{"formula": "Zr2MoAu", "sg": "Fm-3m", "case": "+3% biaxial strain in the (001) plane, other dimensions held", "xc": "HSE06", "theoretical band gap [eV]": 0.00}
{"formula": "ordered Mg0.25Cd0.75S", "sg": "I-42m", "xc": "r2SCAN", "ΔE_f [eV per atom]": -1.04}
{"formula": "diamond cubic tin", "case": "at 1 GPa", "xc": "HSE06", "theoretical band gap [eV]": 0.00, "lab value": "Sn (Fd-3m) at ambient pressure: band gap 0 eV (at an unstated temperature)"}
{"formula": "27R-silicon carbide", "sg": "R3m", "case": "+3% uniaxial strain along [1-100], other dimensions held", "xc": "MACE-MPA-0 (machine-learned potential)", "total energy per atom referenced to zero strain [meV/atom]": 13.28, "uniaxial tensile stress (negative in compression) [GPa]": 13.26}